First-principles data

When the (11-20) surface plane of CuPt-ordered InGaSb2 (space group R3m) (8.9 Å film) is calculated with PET-OMat-S+D3(BJ) (machine-learned potential), the surface formation energy is 0.56 J m⁻².
We ran DFT-PBE on Sn4SiGe3O16 (space group Imm2) and found that its heat of formation is -1.65 eV/atom.
We ran PBE+D3(BJ) on a vanadium dopant on a tantalum site in TaMoS2Te2 (space group P-6m2) (1 in 4) and found that its cell parameter a is 3.292 Å, its lattice parameter c is 13.17 Å, its average distance from the dopant site to its 6 nearest neighbors is 2.724 Å and its volume change per atom is 0.009 %.
When neutral v_Mo in Mo6PtAl (space group Pm-3) (32-atom cell) is calculated with DFT-PBEsol, the average nearest-neighbor outward relaxation at the defect site is -0.016 Å and the maximum host-atom displacement is 0.146 Å.
We ran r²SCAN+rVV10 on the (010) surface of Co3NiSi2 (space group P21/m) (5.5 Å film) and found that its vacuum work function is 5.02 eV.
When the (11-20) surface plane of In2PSb (space group R-3m) (3.9 Å film) is calculated with RPBE+D3 (remark: doubtful), the average DOS within approximately ±0.2 eV of the Fermi level is 0.276 states/eV per atom.
When indium metal (In) (space group R-3m) is calculated with DFT-r2SCAN, the average DOS within approximately ±0.2 eV of the Fermi level is 0.367 states/eV per atom and the Fermi velocity averaged over the Fermi surface is 16.47 10⁵ m/s.
When a freestanding sheet of W2MoS3Se3 (space group Cm) (2 layers) is calculated with PBE0@PBE (remark: doubtful), the E_vac − E_CBM is 3.54 eV.
We ran rev-vdW-DF2 on a sheet of Ge2SSe (space group P21/m) (3 layers) and found that its computed electronic band gap is 1.10 eV. In experiments on bulk Ge2SSe (alloy, Pnma), the band gap is 1.28 eV (optical absorption).
When the (001) surface of Fe (space group Fm-3m) (18.7 Å film) is calculated with WC (remark: doubtful: it includes the strain energy of another functional's geometry), the surface formation energy is 3.78 J m⁻². In the lab, Fe (Im-3m) shows a mean surface energy of 1.95 J/m².
We ran DFT (LDA) on a (010)-oriented film of Fe3Co (about 8 Å thick ({110} on the underlying cubic axes), with Cu for the outermost Co) and found that its average DOS within approximately ±0.2 eV of the Fermi level is 0.948 states/eV per atom, its spin polarization near EF is -44.38 % and its maximum local spin moment is 2.755 μB.
When the (11-20) surface of alpha-GeTe (space group R3m) (4.2 Å film) is calculated with HSE06@PBE, the E_vac − E_CBM is 3.76 eV. As measured, GeTe (R3m) has an electron affinity of 4.2 eV (2e+20 carriers per cm³, from Al-Al2O3-GeTe junction, tunnelling).
We ran DFT (LDA) on the (111) surface plane of red copper oxide (Cu2O) (space group Pn-3m) (4.9 Å film) and found that its ionization potential (IP) is 5.64 eV. In experiments on the (111) surface of Cu2O (Pn-3m), the ionisation energy is 5.54 eV (cuprite, simple cubic, (111) face, 300 K, photoemission with 6 eV laser light).
When Cl substituting for P (site 7 of 8) in YTh3P8 (space group Pm) (1 in 16) is calculated with DFT-PBEsol, the average DOS within approximately ±0.4 eV of the Fermi level is 0.183 states/eV per atom.
When the (11-20) surface plane of In3PAs2 (space group P3m1) (4.3 Å film) is calculated with DFT-PBEsol, the ionization potential (IP) is 5.19 eV.
When Fe3CoPtNi (space group Amm2) is calculated with MACE-MPA-0 (machine-learned potential), the Voigt–Reuss–Hill shear modulus is 70.19 GPa, the Hill-averaged Young's modulus is 186.1 GPa, the Poisson's ratio (Hill) is 0.325, the polycrystalline longitudinal sound velocity is 5.034 km/s, the transverse elastic wave velocity in the polycrystal is 2.561 km/s and the Debye characteristic temperature from elastic data is 369.0 K.
When the (11-20) surface plane of RhCo (space group R-3m) (6.5 Å film) is calculated with DFT-PBEsol, the vacuum work function is 4.56 eV.
When RuAl2N3 (space group Pmmn) is calculated with DFT-PBE, the average DOS within approximately ±0.4 eV of the Fermi level is 0.323 states/eV per atom.
We ran PET-OMat-S (machine-learned potential) on the (11-20) surface plane of dibarium nitride (Ba2N) (space group R-3m) (3.9 Å film) and found that its surface formation energy is 0.11 J m⁻².
When the (010) surface plane of niobium diantimonide (NbSb2) (space group C2/m) (3.6 Å film) is calculated with WC, the vacuum work function is 4.50 eV.
We ran rev-vdW-DF2 on Sb_Te (site 3 of 3) in Mo4SSe4Te3 (space group Pm) (1 in 6) and found that its computed width of the largest electronic gap close to EF is 0.387 eV and its computed energy gap between occupied and unoccupied states is 0.000 eV.
When ZrMo2O8 (space group P-3m1) is calculated with GLLB-SC, the computed electronic band gap is 5.49 eV.
When the (001) surface plane of scheelite-type zirconium orthogermanate (10.5 Å film) is calculated with HSE06@PBE, the computed electronic band gap is 5.85 eV.
When the (100) surface plane of PtPdGeSi (space group Pmn21) (7.2 Å film) is calculated with DFT-PBEsol, the vacuum work function is 4.75 eV.
We ran DFT-PBEsol on neutral v_Ti (site 1 of 2) in HfZrTi2O8 (space group Cm) (36-atom cell) and found that its total magnetic moment per cell is 4 μB and its maximum local spin moment is 0.864 μB.
We ran DFT-PBE on Zn3CdTe4 (space group P-43m) and found that its highest phonon frequency at q = 0 for the cell used in the calculation is 167.0 cm^-1 and its energy of mixing ΔE_mix (reference states: CdTe and ZnTe, both in space group F-43m) is 9.603 meV per atom.
When the (110) surface of SnGe (space group F-43m) (8.8 Å film, hydrogen-capped) is calculated with optB88-vdW, the E_vac − E_CBM is 4.18 eV.
When CuPt-ordered InAlP2 (space group R3m) is calculated with MACE-MPA-0 (machine-learned potential), the cell volume per atom is 23.6 Å³/atom.
When Cd substituting for Al (site 1 of 4) in CuAl7 (space group C2/m) (1 in 21) is calculated with PBE+D3 (remark: doubtful: it includes the strain energy of another functional's geometry), the ΔE_sub is 0.62 eV.
We ran revPBE on the (100) surface of MnP-type NiSi (space group Pnma) (7.7 Å film) (remark: doubtful: it includes the strain energy of another functional's geometry) and found that its surface formation energy is 2.07 J m⁻².
We ran DFT-PBEsol on the (110) surface of TaTe4 (space group P4/mcc) (14.1 Å film) and found that its vacuum work function is 3.98 eV.
We ran DFT-PBE on Pb_Bi in beta-bismuth tetratitanate (1 in 4) and found that its ΔE_sub is 1.31 eV.